First-principles data

rigid-ion Morse (force field) run on ordered Mg₀.₅Zn₀.₅SiO₃ (R3) finished: arithmetic mean of the Voigt and Reuss shear moduli = 78.39 GPa, aggregate Young's modulus Y (VRH) = 207.2 GPa, elastic modulus C11 = 369.3 GPa, elastic modulus C12 = 160.0 GPa, elastic modulus C13 = 82.18 GPa, elastic modulus C33 = 364.0 GPa
PET-OMAD-S (machine-learned potential) run on ordered In₀.₅Ga₀.₅Sb (P3m1) finished: arithmetic mean of the Voigt and Reuss shear moduli = 20.95 GPa, aggregate Young's modulus Y (VRH) = 54.20 GPa, elastic modulus C11 = 70.84 GPa, elastic modulus C12 = 31.72 GPa, elastic modulus C13 = 24.87 GPa, elastic modulus C33 = 89.82 GPa
GGA-PBE run on WIn₃ (Fm-3m) finished: theoretical density = 10.10 g/cm3, average nearest-neighbor distance ⟨dNN⟩ = 3.044 Å, unit-cell parameter a = 7.029 Å, mean separation ⟨d⟩ between tungsten and its 8 closest neighbors = 3.044 Å, mean separation ⟨d⟩ between indium and its 8 closest neighbors = 3.044 Å
GGA-PBEsol run on KH₂N (P4₂/ncm), (100) surface, 12.4 Å thick film finished: surface energy = 0.11 J m⁻²
LDA run on IrPdSi2 (Pmn21), (100) surface, 5.2 Å film finished: near-Fermi-level density of states (DOS, window half-width ≈ 0.4 eV) = 0.382 states/eV per atom
GGA-PBEsol run on wurtzite boron nitride, Si at the B position (Si_B), sublattice concentration 1/18 finished: unit-cell parameter a = 2.564 Å, cell parameter along the c axis = 4.260 Å, average bond length at the dopant site (4 nearest neighbors) = 1.706 Å, change in cell volume per atom = 3.067 %
MACE-MPA-0 (machine-learned potential) run on indium antimonide-I finished: mean atomic volume = 36.1 Å^3/atom [measured: volume 33.98 Å³/atom (diffraction)]
r2SCAN+rVV10 run on MnP-type palladium monogermanide (Pnma), (010) surface, 5.3 Å thick film finished: near-Fermi-level density of states (DOS, window half-width ≈ 0.4 eV) = 0.422 states/eV per atom
GGA-PBEsol run on BiAsO4 (P21/c), neutral H interstitial, 24-atom cell finished: cell spin magnetic moment = 1 Bohr magnetons, largest local spin magnetic moment μ_spin = 0.195 Bohr magnetons
rSCAN run on AlGa₂As₃ (Imm2), (100) surface, 10.1 Å thick film (remark: doubtful: it includes the strain energy of another functional's geometry) finished: surface energy = 0.77 J m⁻²
GGA-PBE run on Sc4InAlGa2N8 (P2/m) (remark: doubtful: it includes the strain energy of another functional's geometry) finished: heat of formation = -1.16 eV/atom
GGA-PBEsol run on AlBP₂ (Cm), (010) surface, 8.3 Å thick film finished: surface energy = 0.85 J m⁻²